Calculations on h-zirconium ruthenium phosphide with rSCAN (remark: doubtful: it includes the strain energy of another functional's geometry) yield a formation energy from the elements of -1.22 eV per atom.
With PBEsol+D3(BJ), we obtain for Ba₂Si₃O₈ (dibarium trisilicate) (space group P2₁) ((001) in-plane biaxial strain of -1.5%) (remark: doubtful: the cell isn't fully relaxed) an atomic volume of 14.7 Å³/atom. In the lab, unstrained Ba2Si3O8 (P21) shows a volume of 15.67 Å³/atom (diffraction).
With r2SCAN, we obtain for Ga2Al2N3Sb (space group Cm) a DOS within ~0.2 eV of EF of 0.160 states/eV per atom.
Calculations on AlBrF (space group P-1) with GW (G0W0@PBEsol) yield a calculated Eg (direct) of 5.315 eV.
With HSE06, we obtain for Pd₆CuAuIn₂ (space group P1̄) ((001) in-plane biaxial strain of +1.6%) an atomic volume of 16.2 Å³/atom.
Calculations on ordered Ta₀.₅Nb₀.₅CoSi₂ (space group P4̄m2) with PBEsol yield a wavenumber of the lowest-lying optical phonon at the Brillouin zone centre (negative if imaginary) of -126.7 cm-1.
With r2SCAN, we obtain for KLaSn₂O₆ (space group P4/mmm) (+1.2% strain applied along the [100] axis) an atomic volume of 13.5 Å³/atom.
Calculations on C (space group Fd-3m) with PBEsol yield a total energy with respect to the C2/m structure of -169.3 meV/atom.
Calculations on Fe₄IrRhSi₂ (space group P4̄m2) with r2SCAN yield a formation energy from the elements of -0.39 eV per atom.
With MACE-MPA-0 (machine-learned potential), we obtain for CaSc₂Ni (space group P4/mmm) a formation energy from the elements of -0.13 eV per atom.
With PET-OMAD-S (machine-learned potential), we obtain for Pb2GeSe4 (space group P21/m) (remark: without LO-TO splitting) a maximum zone-center phonon frequency (no LO-TO splitting) of 277 cm-1.
Calculations on ScHOSe (space group Cmc2₁) with r2SCAN0 yield a calculated Eg (direct) of 4.472 eV.